{"formula": "TlSe-type thallium indium sulfide", "xc": "DFT (PBEsol)", "theoretical electronic band gap [eV]": 0.7, "expt.": "TlInS2 (monoclinic layered, C2/c): band gap 2.23 eV (300 K, optical measurements)"}
{"formula": "C11H15CuCl2N2O2", "sg": "P1", "case": "at 1 GPa", "xc": "HSE06+D3(BJ)", "theoretical electronic band gap [eV]": 1.5}
{"formula": "monoclinic CBr₃F₃Ge", "sg": "C2/m, #12", "xc": "ωB97X", "theoretical electronic band gap [eV]": 9.8}
{"formula": "rhombohedral Y₄SeS₂", "sg": "R3̄m, #166", "xc": "r2SCAN+rVV10", "theoretical electronic band gap [eV]": 0.0}
{"formula": "orthorhombic BaSr₃Hf₄O₁₂", "sg": "Amm2, #38", "xc": "hybrid DFT (HSE06)", "remark": "doubtful: the pseudopotential, basis or grid may have caused an error", "theoretical electronic band gap [eV]": 5.1}
{"formula": "orthorhombic LiSe", "sg": "Cmce, #64", "xc": "GW (G0W0 from r2SCAN)", "theoretical electronic band gap [eV]": 2.7}
{"formula": "monoclinic Cd₃BeS₂Te₂", "sg": "Pm, #6", "case": "(001) biaxial strain, ε = +1.5%", "xc": "hybrid DFT (HSE06)", "theoretical electronic band gap [eV]": 1.3}
{"formula": "cubic TiGa₇", "sg": "Fm3̄m, #225", "xc": "DFT (r2SCAN)", "theoretical electronic band gap [eV]": 0.0}
{"formula": "monoclinic Ni₇AuAl₄", "sg": "Pm, #6", "xc": "DFT (PBEsol)", "theoretical electronic band gap [eV]": 0.0}
{"formula": "monoclinic C₆H₁₈Cl₂N₂Pd", "sg": "C2/m, #12", "xc": "hybrid DFT (HSE06)", "theoretical electronic band gap [eV]": 4.0}
{"formula": "ReIr3", "sg": "P63/mmc", "xc": "MS1", "theoretical electronic band gap [eV]": 0.0}
{"formula": "hexagonal CeZnIn", "sg": "P6₃/mmc, #194", "case": "(112̄0) biaxial strain, ε = +2.25%", "xc": "rev-vdW-DF2", "theoretical electronic band gap [eV]": 0.0}